Computed values

| Formula | Symmetry | System | Method | Remark | Result | lab value |
|---|---|---|---|---|---|---|
| Al6CuPt2NiCo2 | Pmm2 | [001] axis strained uniaxially by +1.6% | DFT-PBEsol | - | longest Co–neighbour distance in the first coordination sphere 2.548 Å; mean lateral strain ε_lat -0.498 % | - |
| SnS2 | Fd-3m | - | PBE+D3(BJ) | - | V/N 23.0 Å³ per atom | - |
| HfSSe | P3m1 | (0001) biaxial strain, ε = +1% | PET-OMAD-S+D3(BJ) (machine-learned potential) | - | V/N 21.7 Å³ per atom | - |
| CuAuCl2 | R3m | at a pressure of 1.5 GPa | DFT-PBE | - | cell length a 3.653 Å; lattice parameter c 22.13 Å; volumetric mass density 6.456 g/cc; mean nearest-neighbor separation 2.284 Å | - |
| ZrFe2Si2 | I4/mmm | - | DFT-PBE | - | calculated band gap 0.00 eV | - |
| L12 PtNi3 | Pm-3m | - | PET-OMat-S (machine-learned potential) | without LO-TO splitting | ω_max(Γ) 255 1/cm | - |
| Sr2SnZrO6 | Fm-3m | - | DFT-PBEsol | - | calculated minimum direct band gap 4.211 eV | - |
| Sc3SbSe3Te3 | Cm | - | SevenNet-l3i5 (machine-learned potential) | - | V/N 30.9 Å³ per atom | - |
| TiFeO3 | R3c | - | DFT-PBE | - | cell length a 5.115 Å; lattice parameter c 13.81 Å; volumetric mass density 4.830 g/cc; mean nearest-neighbor separation 1.941 Å; min. Ti–1NN distance 1.912 Å; longest Ti–neighbour distance in the first coordination sphere 2.122 Å | a = 5.123, c = 13.76 Å (powder diffraction), density 4.9 g/cm³ (wangdaodeite (LiNbO3 type)) |
| Al3GaO6 | R3 | [0001] axis strained uniaxially by -2% | MACE-MPA-0 (machine-learned potential) | - | E_strain 4.087 meV per atom; uniaxial tensile stress (negative in compression) -7.067 GPa | - |
| demicheleite-(I) (BiSI) | - | [010] axis strained uniaxially by +3% | r²SCAN+D4 | - | calculated minimum direct band gap 2.111 eV | unstrained BiSI (Pnma): smallest direct gap 1.63 eV (room-temperature photoluminescence peak) |
| In2PBr | P-6m2 | at 1 GPa | DFT-PBEsol | - | calculated band gap 0.28 eV | - |
| ZnHgTe2 | P3m1 | - | DFT-PBEsol | - | frequency of the lowest Γ-point optical mode (negative values denote imaginary frequencies) 22.08 1/cm | - |
| KCl | - | (001) biaxial strain, ε = -3.6% | WC | - | calculated minimum direct band gap 5.155 eV | unstrained KCl (NaCl structure, Fm-3m): band gap 8.5 eV (approximate value) |
| L10 FeNi | - | [001] axis strained uniaxially by -0.8% | SevenNet-0 (machine-learned potential) | - | V/N 11.3 Å³ per atom | unstrained FeNi (P4/mmm): volume 11.49 Å³/atom (diffraction) |
| Sc2O3 | R-3c | - | DFT-PBEsol | - | cell length a 5.322 Å; lattice parameter c 14.15 Å; volumetric mass density 3.957 g/cc; mean nearest-neighbor separation 2.060 Å; minimum distance from Sc to any other atom 2.060 Å | Sc2O3 (cubic, Ia-3): density 3.86 g/cm³ (293 K) |